Calculated properties

Pt4CoCu5 [C2/m]
functional: BEEF-vdW
V/N: 13.8 Å^3/atom

K2TaCl6 [Fm-3m], -1% biaxial strain in the (110) plane
functional: DFT (PBEsol)
V/N: 25.4 Å^3/atom
observed: unstrained K2TaCl6 (Fm-3m): volume 27.72 Å³/atom (293 K, diffraction)

CuGaCl4 [I-4]
functional: DFT (PBEsol)
V/N: 24.9 Å^3/atom
observed: CuGaCl4 (P-42c): volume 24.90 Å³/atom (288 K, diffraction)

Au2Cu [Cmcm]
functional: DFT (r2SCAN)
V/N: 15.7 Å^3/atom

Ba2CaNbS6 [C2/m], at 4 GPa
functional: DFT (PBEsol)
V/N: 23.1 Å^3/atom

Fe3CoPt2 [C2/m]
functional: EAM (force field)
V/N: 12.2 Å^3/atom

SrRuFeO6 [P312]
functional: DFT (r2SCAN)
V/N: 13.1 Å^3/atom

rock-salt plutonium arsenide
functional: MS1
V/N: 24.1 Å^3/atom